Formula	Space group	Case	experiment	Method	Remark	Result
titanium cobalt iridium silicide (TiCo2IrSi5)	P3m1, trigonal	-	-	r²SCAN	-	lattice parameter a 3.867 Å; c 9.703 Å; calculated density 6.585 g cm⁻³; mean NN distance 2.331 Å; shortest Ti nearest-neighbour distance 2.385 Å; largest Ti–ligand distance in the first coordination shell 2.741 Å
Ta3Ti3WIr5 intermetallic	Cmm2, orthorhombic	pressurized to 10 GPa	-	GGA-PBEsol	-	DOS near EF (about ±0.4 eV) 0.636 states/eV per atom
Mg2Ge2P3As	C2, monoclinic	-	-	HSE	-	ΔEf -0.37 eV per atom
CrRh	R-3m	-	-	r²SCAN	not the ground state; doubtful	ΔEf 0.23 eV per atom
Cu4GeSb3	Pm-3m, cubic	-	-	GGA-PBEsol	-	ΔEf 0.20 eV per atom
Sn8Ge3Pb5	Pm	-	-	PET-OMAD-S (machine-learned potential)	-	bulk modulus 38 GPa
TiVRh intermetallic	P2/c, monoclinic	pressurized to 20 GPa	-	r²SCAN	-	DOS near EF (about ±0.4 eV) 0.883 states/eV per atom
Cd6S2Se3Te	Pm, monoclinic	-	-	Stillinger-Weber (force field)	-	lowest optical-branch frequency at the BZ center (negative for an imaginary mode) 59.30 cm^-1
monoclinic digallium trisulfide	Cc, monoclinic	(001)-plane biaxial strain: +3.6%	-	GGA-PBEsol	-	average in-plane normal stress (+ tensile, − compressive) 1.848 GPa
B3 beryllium monosulfide	-	under biaxial strain of +1.5% in the (111) plane, other dimensions fixed	-	mBJ	-	effective mass of electrons 0.41 m₀
C3H6NSb	C2/c, monoclinic	pressurized to 1 GPa	-	DD-RSH-CAM	-	theoretical band-gap energy 5.51 eV
CoNi3Cu3	I4mm	-	-	GGA-PBEsol	-	lattice parameter a 2.459 Å; c 24.98 Å; calculated density 9.363 g cm⁻³; mean NN distance 2.448 Å
wurtzite cadmium(II) selenide	P63mc, hexagonal	+2.25% shear deformation between [11-20] and [0001]	unstrained CdSe (hexagonal, P63mc): band gap = 1.74 eV	LDA (VWN)	-	theoretical band-gap energy 0.30 eV
W3MoS7Te	P3m1, trigonal	-	-	r²SCAN+D3(BJ)	-	lattice parameter a 3.209 Å; c 25.23 Å; calculated density 7.374 g cm⁻³; mean NN distance 2.433 Å
CoRu5Sn6 intermetallic	C2/m, monoclinic	-	-	GGA-PBEsol	-	total magnetic moment per atom 0.20 μB per atom
YGa2	I41/amd	-	YGa2 (P6/mmm): volume = 21.05 Å³/atom (diffraction)	PET-OMat-S (machine-learned potential)	-	V/N 21.3 Å³/atom
BaCa2Zn11 intermetallic	Immm, orthorhombic	+2.25% shear deformation between [001] and [100]	-	HSE	-	DOS near EF (about ±0.4 eV) 0.302 states/eV per atom; energy relative to the unstrained structure 0.679 meV atom⁻¹; τ_shear 0.492 GPa
Ba2AuO2I	R-3m	-	-	HSE	-	theoretical band-gap energy 3.47 eV
RuNi6Ag3 intermetallic	P3m1, trigonal	-	-	MACE-MPA-0 (machine-learned potential)	-	lowest optical-branch frequency at the BZ center (negative for an imaginary mode) 25.81 cm^-1
AlGa2N2As	P63mc, hexagonal	-	-	r²SCAN+rVV10	-	calculated density 4.880 g cm⁻³; mean NN distance 2.000 Å; lattice parameter a 3.080 Å; c 22.31 Å; average distance from the As site to its first coordination shell 2.474 Å
mercury zinc antimonide (Hg2ZnSb2)	P3m1, trigonal	(0001)-plane biaxial strain: -0.5%	-	DFT-LDA	-	DOS near EF (about ±0.2 eV) 0.441 states/eV per atom
In5BAs4Sb2	P3m1, trigonal	-	-	GGA-PBEsol	-	V/N 27.9 Å³/atom
CaCO3 (calcium carbonate)	Pmmn, orthorhombic	keeping the SrCO3 lattice	-	r²SCAN+rVV10	-	effective mass of electrons 2.14 m₀
Ni2InCuSn4	P-3m1	-	-	HSE	-	ΔEf -0.13 eV per atom